At the r2SCAN meta-GGA level, monoclinic Be2GeO4 [P2_1/c, monoclinic] shows a lattice thermal conductivity along the most conductive direction at 300 K (BTE, r2SCAN) of 36.88 W/(m K) and a r2SCAN lattice thermal conductivity to linear CTE ratio κ_L/α at 300 K of 6.28 MW/m.
At the r2SCAN meta-GGA level, cubic Al8Bi8SrBa15O48 [F-43m, cubic] shows a net magnetization of 0.00 μ_B/atom.
According to r2SCAN meta-GGA, the cubic Sn2Au3Si3P6 (111) surface [I-43m, cubic] (remark: may be polar) has a γ_surf of 0.81 J m-2.
At the r2SCAN meta-GGA level, BaIr2As2 [I4/mmm] shows a phonon-limited resistivity at 300 K along the most conductive direction (r2SCAN) of 44.10 uOhm cm, a maximum-to-minimum directional resistivity ratio from the r²SCAN functional of 1.13, an electrical resistivity due to phonon scattering at 77 K, calculated with Ziman's formula and the r2SCAN functional of 9.49 uOhm cm, a r2SCAN phonon-limited TCR at 300 K of 0.348 % per K, a τ_Drude (300 K, r2SCAN) of 5.9 fs and a ħω_p (r²SCAN) of 4.17 eV.
Experiment gives CoAsS (Pca21) a density of 6.33 g/cm³. At the r2SCAN meta-GGA level, orthorhombic cobalt arsenide sulfide [Pmn2_1, orthorhombic] shows a mass density of 6.25 g cm⁻³, an E_hull (compound itself excluded from the hull) of -65 meV atom⁻¹ and an E_coh of 4.00 eV atom⁻¹.
At the r2SCAN meta-GGA level, monoclinic Bi2Ir5RhTi2Hf4Sb4 [P2_1/m, monoclinic] shows an E_form of -0.53 eV atom⁻¹.
At the DFT (PBEsol) level, rhombohedral Ti4C3 [R-3m, rhombohedral] shows a bulk modulus K of 186 GPa.
According to r2SCAN meta-GGA, rhombohedral Ir4LaGe3P9 [R3, rhombohedral] has an E_form of -0.80 eV atom⁻¹.
At the r2SCAN meta-GGA level, orthorhombic BeIrB3 [Pmn2_1, orthorhombic] shows a net magnetization of 0.00 μ_B/atom.
According to r2SCAN meta-GGA, the orthorhombic PtMo2 (310) surface [Cmcm, orthorhombic] has a work function of 4.56 eV.
According to r2SCAN meta-GGA, Zr2ReCN [P4/nmm] has an atomic volume of 13.0 A^3/atom.
According to r2SCAN meta-GGA, Li4RhH5 [I4/m] has a net magnetization of 0.00 μ_B/atom.
According to r2SCAN meta-GGA, ZrWCo [Imma] has a G-modulus of 63 GPa and an E of 170 GPa.
According to AMSET without the carriers' screening of phonons (r2SCAN's bands fitted to HSE06's, with spin-orbit coupling), LiGa6Si [R-3m] (temperature: 900, bands: hse06, carriers: holes, doping: 19) has a fraction of hole scattering due to polar phonons in the pure crystal at 900 K of 79 %, a Fröhlich scattering rate for holes in the pristine material at 900 K of 33.8 per ps, a σ (p = 10¹⁹ cm⁻³, 900 K, AMSET) of 127 S/cm and a p-type Seebeck coefficient S (10¹⁹ cm⁻³, 900 K, AMSET) of 361 μV/K.
At the r2SCAN+rVV10 level, rhombohedral SnBi2AgTlSe2S3 [R3m, rhombohedral] shows a bulk modulus K of 54 GPa.
At the r2SCAN meta-GGA level, Cd4SeS3 [I-42m] shows an electron effective mass for density of states calculations of 0.14 m_0, a m*_DOS,h of 2.34 m_0, a smallest vertical gap to the next band up among states near the conduction band edge of 2.30 eV, an electron effective mass in the lightest direction of 0.15 m_0, a heaviest principal electron mass of 0.15 m_0 and a magnitude of the exchange splitting of the conduction band edge of 0.00 eV.
According to r2SCAN meta-GGA, trigonal Tc8ZrSc3 [P3m1, trigonal] has an atomic volume of 16.8 A^3/atom.
At the DFT (PBEsol) level, the trigonal IrCuTe2 (10-12) surface [P-3m1, trigonal] shows a γ_surf of 0.59 J m-2.
At the r2SCAN meta-GGA level, orthorhombic dibarium titanate [Fmm2, orthorhombic] shows a net magnetization of 0.00 μ_B/atom.
According to HSEsol, monoclinic Mn2CdPb2Se3Br4 [C2/m, monoclinic] has an atomic volume of 25.8 A^3/atom.
At the r2SCAN, for the best-conducting or the mean polarisation level, cubic Be2Au [Fd-3m, cubic] (wavelength: 633, thickness: 10) (remark: above a zero of ε1 at 2.12 eV that is too damped to count) shows an energy of the lowest-lying plasmon mode for the most conducting or the mean polarization of 18.10 eV.
At the r2SCAN+rVV10 level, monoclinic Mg3Rb2Te4 [Pm, monoclinic] (remark: without LO-TO splitting) shows a highest phonon wavenumber at q = 0 (without LO–TO splitting) of 302 1/cm.
At the r2SCAN meta-GGA level, the (010) surface of Co3Si2P4 [P21/c] shows a γ_surf of 1.55 J m-2.
In the lab, NiNb2O6 (columbite, orthorhombic, Pbcn) shows a highest zone-centre phonon of 882 cm⁻¹ (powder, 300 K, micro-Raman). At the r2SCAN+U level, monoclinic nickel(II) niobate [P2_1/c, monoclinic] (remark: without LO-TO splitting) shows a highest phonon wavenumber at q = 0 (without LO–TO splitting) of 864 1/cm.
At the r2SCAN+rVV10, under hydrostatic pressure level, orthorhombic BeSrI4 [Pnma, orthorhombic] shows a hydrostatic bulk modulus of 17 GPa.
According to DFT (PBEsol), Ca4Ti2Ta3N9 [P2/m] has a bulk modulus K of 215 GPa.
According to r2SCAN+U, triclinic Cu11Y6O24 [P-1, triclinic] has a bulk modulus K of 155 GPa.
According to r2SCAN meta-GGA, BaZnGe3 [I4mm] has a net magnetization of 0.00 μ_B/atom.
At the G0W0 from r2SCAN level, tetragonal Ga2BeHf [P4/mmm, tetragonal] shows a G0W0 quasiparticle lifetime of electrons 2 eV above the Fermi level of 16.9 fs, a G0W0 electron inelastic mean free path at 2 eV of 11.4 nm, a G0W0 electron inelastic mean free path at 5 eV of 2.0 nm, a quasihole lifetime at 2 eV from one-shot GW of 18.1 fs and a hole λ_inel (2 eV, G₀W₀) of 11.4 nm.
At the r2SCAN meta-GGA level, trigonal MgSc4B4ON2 [P-3m1, trigonal] shows an atomic volume of 10.6 A^3/atom.
According to r2SCAN meta-GGA, Cs8Pt [I4/m] has a mass density of 2.47 g cm⁻³, an E_hull (compound itself excluded from the hull) of 65 meV atom⁻¹, an E_coh of 1.22 eV atom⁻¹ and a total density of states (TDOS) at E_F of 0.81 per eV per atom.
At the r2SCAN meta-GGA level, trigonal Zn2CaSi4As6 [P3, trigonal] shows a mass density of 3.84 g cm⁻³ and an E_coh of 3.29 eV atom⁻¹.